Formula, Space group, System, Method, Computed band gap [eV], expt.
Ga2AlP3, Cc, -, DFT-PBEsol, 1.48, -
Al2GaP3, "Imm2, no. 44", -, HSE06@PBE, 2.33, -
GeSi2N4, "R3m, no. 160", +2.4% isotropic strain within the (11-20) plane, HSE06@PBE, 3.67, -
BiLi3S3, "R3c, no. 161", at a pressure of 10 GPa, HSE03, 2.47, -
InAlAsSb, Pmm2, +0.75% biaxial strain in the (100) plane, DFT-PBE, 0.00, -
LaMg4NaSb4, "P2/m, no. 10", -, HSE06@PBE, 0.93, -
ordered Ta0.5Nb0.5P, "Imm2, no. 44", "+1.5% (001) biaxial strain, out-of-plane dimension fixed", DFT-PBEsol, 0.00, -
GaTlS2, "P-6m2, no. 187", -, HSE06@PBE, 1.10, "GaTlS2 (monoclinic layered, C2/c): band gap = 2.46 eV (300 K)"
CaBe3O4, "Amm2, no. 38", -, DFT-PBEsol, 3.68, -
Ag5Ir5YNa, "Cmm2, no. 35", at a pressure of 6 GPa, DFT-PBE, 0.00, -
AlGaIn4As6, "P3m1, no. 156", -, HSE03, 0.41, -
TiWS2Se2, "P-6m2, no. 187", cell parameters taken from WNbS2Se2, RPBE, 0.00, -